First-principles data

We ran HSE06 on Ba<sub>2</sub>SrCl<sub>6</sub> (space group No. 164) and found that its theoretical E<sub>g</sub>^dir is 6.78 eV.

When CsBi2CuS4 (space group Cmc21) is calculated with PBE, the theoretical E<sub>g</sub>^dir is 0.54 eV.

We ran r²SCAN on Li2AgCuF6 (space group R-3) and found that its theoretical E<sub>g</sub>^dir is 0.64 eV.

In experiments on Na2GeSe3 (P21/c), the band gap is 2.6 eV (absorption edge in optical transmission). When Na2GeSe3 (space group C2/m) is calculated with HSE06, the theoretical E<sub>g</sub>^dir is 3.00 eV.